DFT results

We ran DFT (r2SCAN) on CuAg2C3N3SeS2 (space group Cm) and found that its formation energy per atom is 0.20 eV per atom. We ran PET-OMat-S (machine-learned potential) on Mo2CuRh (space group Pmm2) and found that its lowest zone-centre optic mode frequency (negative when imaginary) is 92.04 cm-1. We ran DFT (r2SCAN) on Cd2Si2P3As (space group C2) and found that its electron effective mass is 0.34 m₀. We ran r2SCAN+rVV10 on Zr2TiS3Se3 (space group P3m1) and found that its mean atomic volume is 23.1 Å3/atom. In experiments on BaAl2O4 (P63), the formation enthalpy is -3.4462 eV/atom (298 K). When barium aluminate (BaAl2O4) (space group C2) is calculated with rev-vdW-DF2 (remark: doubtful: it includes the strain energy of another functional's geometry), the formation energy per atom is -3.27 eV per atom. We ran EAM (force field) on PtCu2Al (space group I-4m2) and found that its mean atomic volume is 13.1 Å3/atom. When Mg3HfTi2Ir3Al3 (space group Imm2) is calculated with DFT (r2SCAN), the mean Hf–neighbor distance (8 nearest neighbors) is 2.771 Å. We ran DFT (r2SCAN) on NiSnTe2 (space group R-3m) and found that its mean atomic volume is 24.0 Å3/atom. When Hf2TiSe3S3 (space group P1) is calculated with r2SCAN+D3(BJ), the directional harmonic mean hole mass ⟨1/mh*⟩⁻¹ is 0.294 m₀, the highest Gamma-point phonon wavenumber of the calculated cell is 320.4 cm-1 and the enthalpy of mixing ΔH_mix from the R-3 end members Hf2TiSe6 and Hf2TiS6 is 1.312 meV atom⁻¹. When Cu2ZnSnSe3Te (space group Cm) ((001)-plane biaxial strain: +2.4%, cell clamped out of plane) is calculated with DFT (PBEsol), the lowest zone-centre optic mode frequency (negative when imaginary) is 58.05 cm-1. When Hf3ZrGe4Sb4 (space group I4mm) (under an applied pressure of 3 GPa) is calculated with hybrid DFT (HSE06), the calculated energy gap is 0.00 eV. We ran hybrid DFT (HSE06) on LuIr2Al3 (space group P6/mmm) (remark: doubtful: it includes the strain energy of another functional's geometry) and found that its formation energy per atom is -0.95 eV per atom. We ran DFT (r2SCAN) on BaCdPt2Al (space group I-4m2) (using the BaCdPt2In cell parameters) and found that its ⟨dNN⟩ is 2.873 Å and its average nearest-neighbor distance at the 8-coordinate Al site is 2.945 Å. When TaZr2Te6 (space group P-3m1) is calculated with r2SCAN+D3(BJ), the N(E) within ~0.2 eV of EF is 0.418 states/eV per atom. We ran DFT-LDA on AsSeBr (space group R3m) and found that its mean atomic volume is 24.5 Å3/atom. We ran r2SCAN+D3(BJ) on silver gallium telluride (AgGaTe2) (space group I-42d) and found that its directional harmonic mean hole mass ⟨1/mh*⟩⁻¹ is 0.164 m₀. When YZn3Ni2 (space group Cmmm) is calculated with EV93, the N(E) within ~0.2 eV of EF is 0.582 states/eV per atom. When Cu4TiS4 (space group I-42m) is calculated with hybrid DFT (HSE06), the calculated energy gap is 2.43 eV. We ran PET-OMat-S (machine-learned potential) on Sc3Ni2Zn (space group P4/mmm) (remark: without LO-TO splitting) and found that its top zone-centre optical mode is 255 cm-1. We ran DFT-LDA on ordered Sn0.25Si0.75O2 (space group Pmmm) and found that its formation energy per atom is -2.65 eV per atom. We ran DFT (PBEsol) on TaNbCo3Cu (space group R3m) (remark: without LO-TO splitting) and found that its top zone-centre optical mode is 393 cm-1. When LiTaRuGe (space group F-43m) is calculated with DFT (PBEsol) (remark: without LO-TO splitting), the top zone-centre optical mode is 442 cm-1. We ran DFT (PBEsol) on TaNbW2C2 (space group P3m1) and found that its basal-plane resistivity scaling figure of merit (ρ0λ) is 11.65 10⁻¹⁶ Ω m², its ρλ figure of merit for c-axis transport is 9.931 10⁻¹⁶ Ω m², its νH is 0.260, its longitudinal acoustic velocity (polycrystalline average) is 6.000 km/s, its aggregate shear-wave velocity VS is 3.417 km/s and its elastic Debye temperature θD is 481.4 K. When MgVGe (space group P4/nmm) is calculated with DFT (PBEsol), the C33 is 202.3 GPa, the C44 is 55.04 GPa, the νH is 0.273, the longitudinal acoustic velocity (polycrystalline average) is 5.761 km/s, the aggregate shear-wave velocity VS is 3.221 km/s and the elastic Debye temperature θD is 420.4 K. We ran MACE-MPA-0 (machine-learned potential) on ZrTiNi4Si4 (space group Cmmm) and found that its K0 is 171 GPa. When La3LuCu4O4 (space group I4mm) is calculated with DFT (r2SCAN), the crystallographic density Dx is 6.679 g/cm^3, the ⟨dNN⟩ is 2.421 Å, the length of lattice vector a is 5.499 Å, the c is 14.96 Å and the average nearest-neighbor distance at the 5-coordinate Cu site is 2.848 Å. We ran hybrid DFT (HSE06) on Al2MoNi (space group Cmmm) and found that its mean atomic volume is 13.3 Å3/atom. We ran mBEEF on dihafnium silicide (Hf2Si) (space group I4/mcm) (remark: doubtful) and found that its N(E) within ~0.4 eV of EF is 0.396 states/eV per atom. Experimentally, GaS (P63/mmc) has a volume of 21.57 Å³/atom (diffraction). When gallium(II) sulfide (GaS) (space group Pnnm) is calculated with PBEsol+D3(BJ) (remark: doubtful: it relaxed to a cell whose proportions differ from the given one's by over 8%), the mean atomic volume is 18.5 Å3/atom. When AcSBr (space group P4/nmm) is calculated with r2SCANh, the mean atomic volume is 32.0 Å3/atom. When ordered VW0.5Mo0.5 (space group Fm-3m) (under an applied pressure of 1.5 GPa) is calculated with PET-MAD-S 1.6 (machine-learned potential), the lowest zone-centre optic mode frequency (negative when imaginary) is 178.7 cm-1. When MnFe5P (space group P4/mmm) is calculated with DFT (PBEsol) (remark: doubtful), the N(E) within ~0.2 eV of EF is 1.024 states/eV per atom, the spin polarization around the Fermi energy is -26.82 % and the maximum local spin moment is 2.272 μB.